Calculated properties

| compound | symmetry | theory | bulk modulus B [GPa] | experiment |
|---|---|---|---|---|
| TaP | I41md | r2SCAN meta-GGA | 212 | bulk modulus 225 GPa (synchrotron XRD in a diamond anvil cell) |